Computed values

| Compound | Space group | Case | Theory | Remark | Average volume per atom [Å3/atom] | measured |
|---|---|---|---|---|---|---|
| TiPdGe | No. 62 | +0.5% uniaxial strain along [001] | r2SCAN | - | 16 | unstrained TiPdGe (P-62m): volume = 15.52 Å³/atom (293 K, diffraction) |
| TaHf2SSe5 | No. 8 | - | rev-vdW-DF2 | - | 23 | - |
| C12H4Cl4S4 | No. 14 | - | r2SCAN+D3(BJ) | - | 15 | volume = 14.94 Å³/atom (123 K, diffraction) |
| Nb5Co | No. 65 | - | HSE06 | - | 16 | - |
| Ti8MgPdZn2 | No. 139 | - | r2SCAN | - | 17 | - |
| Ir5Au | No. 65 | -1% biaxial strain in the (100) plane | r2SCAN | - | 15 | - |
| SrAg2GeS2Se2 | No. 5 | - | PBEsol | - | 23 | - |
| orthorhombic-I zirconia | No. 61 | -0.8% biaxial strain in the (001) plane | r2SCAN | - | 11 | unstrained ZrO2 (P21/c): volume = 11.70 Å³/atom (diffraction) |
| WPd7 | No. 225 | - | EAM (force field) | - | 15 | - |
| Zn2LaAuTe4 | No. 10 | at 2 GPa | PBEsol | doubtful: the cell's symmetry or starting geometry may have kept it from a lower structure | 25 | - |
| Mo3W3Si2 | R32 | +1% biaxial strain in the (0001) plane | SevenNet-l3i5 (machine-learned potential) | - | 15 | - |
| silver indium selenide | No. 38 | - | r2SCAN | - | 28 | AgInSe2 (I-42d): volume = 27.27 Å³/atom (diffraction) |
| Nb5Ge3 | I4/mcm | - | PET-MAD-S 1.6 (machine-learned potential) | - | 17 | - |
| B2 AgSc | No. 221 | - | LDA | - | 19 | volume = 19.86 Å³/atom (diffraction) |
| MoW3Te8 | No. 44 | +1% biaxial strain in the (010) plane | r2SCAN+rVV10 | - | 26 | - |
| Ta2Re2STe7 | P3m1 | - | r2SCAN+rVV10 | - | 26 | - |
| IrGa4Al | I4/mcm | -3.6% biaxial strain in the (001) plane | PET-MAD-S 1.6 (machine-learned potential) | - | 16 | - |
| W2Ru5Pt | No. 38 | - | OFR2 | - | 14 | - |
| Sr3Ta2TiO9 | No. 164 | -1.6% uniaxial strain along [11-20] | SevenNet-l3i5 (machine-learned potential) | - | 13 | - |
| inverse Heusler Mn2CoSi | - | - | PBEsol | - | 11 | - |
| Ga8Se5S3 | No. 156 | at 0.5 GPa | HSE06+D3 | - | 23 | - |
| C40 TiSi2 | P6222 | +1% biaxial strain in the (10-10) plane | r2SCAN+D3(BJ) | - | 14 | unstrained TiSi2 (Fddd): volume = 14.14 Å³/atom (diffraction) |
| YIrAgAl5 | No. 12 | -2% uniaxial strain along [010] | SevenNet-0 (machine-learned potential) | - | 18 | - |
| AgScTeS | No. 24 | - | LDA | - | 27 | - |
| Ta2O5 | Pbam | +2% uniaxial strain along [100] | PBEsol | - | 18 | unstrained Ta2O5 (Pmmm): volume = 12.73 Å³/atom (diffraction) |
| RuCoNi2Si8 | No. 166 | -1% uniaxial strain along [1-100] | PBEsol | - | 13 | - |
| Mn2MoN | No. 160 | -2% biaxial strain in the (11-20) plane | CHGNet 0.3.0 (machine-learned potential) | - | 11 | - |
| CuAgP2O4 | No. 1 | - | MACE-MPA-0 (machine-learned potential) | - | 16 | - |
| Na2Zn2SbAs | No. 115 | - | PBEsol | - | 22 | - |
| Fe6IrAl | No. 166 | - | PBEsol | - | 12 | - |
| PbMgSnS3 | P3m1 | - | PBEsol | - | 22 | - |
| MgSr | Pm-3m | - | BLYP | - | 38 | - |